Calculated properties

According to MACE-MPA-0 (machine-learned potential), ordered Ta0.75Nb0.25 [Fm-3m] has a volume of 18 Å³ per atom.

At the MACE-MPA-0 (machine-learned potential) level, HfZrSiGeO8 [I-4] shows a bulk modulus of 217 GPa.

According to GGA-PBE, the (110) surface of L10 NiFe [P4/mmm] (7.1 Å film) has a density of states within about 0.2 eV of the Fermi level of 1.095 states/eV per atom, a spin polarisation near the Fermi level of -68.56 % and a largest spin moment on one atom of 2.926 μB.

At the GGA-PBEsol level, Cs2CdHgBr6 [Fm-3m] shows a computed band gap of 0.0 eV.

At the r2SCAN meta-GGA level, the (010) AlGa5As6 surface [Cm] (12.2 Å film) (remark: doubtful: it includes the strain energy of another functional's geometry) shows a surface energy of 0.7 J/m².

Experiment gives GaAs (F-43m) a band gap of 1.42 eV (cubic, direct). According to PBE0@PBE, zinc-blende GaAs [F-43m] has a computed smallest direct gap of 1.525 eV.

According to vdW-DF2, Ni3Zn3Ge2 [Pmm2] (remark: doubtful: it includes the strain energy of another functional's geometry) has a formation energy of 0.1 eV per atom.

According to GGA-PBEsol, Bi2P2Te2S [P2/m] has a density of states within about 0.4 eV of the Fermi level of 0.384 states/eV per atom.

At the r2SCAN meta-GGA level, an iron atom occupying an indium lattice site (Fe_In) in CsCl-type PdIn (1 in 16) shows a substitution energy of 1.2 eV.

At the r2SCAN meta-GGA level, ScInAlGaN4 [Pm] shows a mean electronic relative permittivity of 5.765.

According to SevenNet-0 (machine-learned potential), BaCaLi2Zn2 [Amm2] has a volume of 26 Å³ per atom.

At the PET-OMat-S (machine-learned potential) level, CdZn3Se2STe [Cmm2] shows a volume of 26 Å³ per atom.

At the GLLB-SC level, the (100) surface of MgZnF4 [P-421m] (4.7 Å film) shows a computed band gap of 8.9 eV.

At the HSE06@PBE level, the (001) surface of scheelite-type BaWO4 [I41/a] (9.7 Å film) shows an ionization potential of 8.2 eV.

According to PBE+D3(BJ), Se2S [C2] (remark: doubtful: the cell and its end members may not have kept one structure) has an energy of mixing from Se and S in the P3221 structure of 22.46 meV/atom.

At the HSE06 hybrid DFT level, the (11-20) surface of GaAlAsSb [P3m1] (6.3 Å film) shows a computed band gap of 1.1 eV.

According to HSE06@PBE, ordered CdTe0.25Se0.75 [P-43m] has a computed widest gap near the Fermi level of 1.280 eV and a computed gap between filled and empty levels of 1.280 eV.

At the GGA-PBE level, ordered Sc0.5In0.5N [C2/m] shows a shear modulus (Hill average) of 105.4 GPa and a Young's modulus (Hill average) of 264.2 GPa.

According to PBE+rVV10L, a neutral oxygen vacancy defect (Vac_O) (next to 1 W) in ordered W0.5Mo0.5O3 [P4cc] (32-atom cell) (remark: doubtful: the moment doesn't fit the electron count, so bands are partly filled on this k-mesh) has a net spin moment of the cell of 0.666 μB and a largest spin moment on one atom of 0.226 μB.

According to DFT-LDA, ordered AlSb0.75As0.25 [P-43m] has a bulk modulus of 60 GPa.

At the GGA-PBE level, a neutral C vacancy in Na2CO3 [P-1] (36-atom cell, from the pure elements) (remark: doubtful) shows a formation energy of 6.3 eV.

According to GGA-PBE, the (010) TiTaGe2 surface [Amm2] (7.6 Å film) has a computed band gap of 0.0 eV.

According to HSE06 hybrid DFT, an isolated sheet of BiScSTe2 [R3m] (1 layer) (remark: doubtful) has an ionization potential of 6.1 eV.

When V2AlC (P63/mmc) is measured, the band gap is 0 eV (MAX phase, a metal, no gap). At the DFT-LDA level, V2AlC MAX phase [P63/mmc] shows a computed band gap of 0.0 eV.

At the PET-OMAD-S+D3(BJ) (machine-learned potential) level, a sheet of Mo5Se7Te3 [Cm] (1 layer) shows a cleavage energy of 0.9 J/m².

According to PBE+D3(BJ), AlVSe2Te2 [Pm] has a lattice constant a of 5.928 Å, a lattice constant b of 3.487 Å, a lattice constant c of 6.618 Å, a density of 5.961 g/cm³, a mean distance to the nearest neighbour of 2.549 Å and a β of the conventional cell of 90.86 °.

At the GGA-PBEsol level, a selenium atom occupying an antimony lattice site (Se_Sb) in InAlNSb [R3m] (1 in 7) shows a density of states within about 0.4 eV of the Fermi level of 0.235 states/eV per atom.

According to GGA-PBEsol, a nitrogen atom occupying an oxygen lattice site (N_O) (3-fold site) in SrCu2O3 [Cmmm] (16.7% N) (remark: doubtful) has a density of states within about 0.4 eV of the Fermi level of 0.364 states/eV per atom.

In the lab, BaFe2S3 (Cmcm) shows a = 8.784, b = 11.219, c = 5.286 Å (diffraction, on the paper's own axes). At the GGA-PBE level, BaFe2S3 [Cmcm] (remark: doubtful) shows a lattice constant a of 8.725 Å, a lattice constant b of 10.68 Å, a lattice constant c of 5.156 Å, a density of 4.771 g/cm³, a mean distance to the nearest neighbour of 2.340 Å and a shortest distance between two atoms of 2.158 Å.

According to SevenNet-l3i5 (machine-learned potential), ordered AlP0.5Sb0.5 [R3m] has a volume of 25 Å³ per atom.

According to PBE+D3(BJ), a bromine atom occupying a sulfur lattice site (Br_S) (next to 3 Ti) in ZrTiS2Se2 [P3m1] (1 in 8) has a substitution energy of -0.2 eV.

According to r2SCAN meta-GGA, WSnTe4 [Imma] has a volume of 33 Å³ per atom.